Simulation summary

* LaC2 (lanthanum dicarbide), thin film exposing the (001) face, ca. 13 Å thick: GGA-PBE work function 3.95 eV
* L12 Zr3Al: GGA-PBEsol (remark: doubtful: it includes the strain energy of another functional's geometry) E_f -0.31 eV per atom
* Al2 As1 Sb1 in P-4m2, neutral Va_Al center, 32-atom cell, μi = μi(pure element): SevenNet-0 (machine-learned potential) E_form 1.45 eV
* AgCuIn4 in I422, (100) surface, 10.2 Å film: GGA-PBE (remark: doubtful) average DOS within approximately ±0.2 eV of the Fermi level 0.483 states/eV per atom
* barium strontium zirconium oxide (BaSr2Zr3O9) in P-3m1: rigid-ion Morse (force field) ΘD (elastic) 579.3 K
* Zr2Fe3Ga intermetallic in P63/mmc, Zn_Ga center, 1/6 substitution: GGA-PBEsol unit-cell edge length a 4.947 Å, c 8.053 Å, average bond length at the dopant site (6 nearest neighbors) 2.499 Å, lattice volume change on a per-atom basis -0.168 %
* BaSeO3 (barium selenite) in P21/m, (010)-oriented surface, 11.3 Å slab: GGA-PBE (remark: doubtful: it includes the strain energy of another functional's geometry) surface energy per unit area 0.44 J m-2
* zinc-blende ZnS: GGA-PBE volume per atom 20.2 Å³/atom [measured: volume = 19.84 Å³/atom (diffraction)]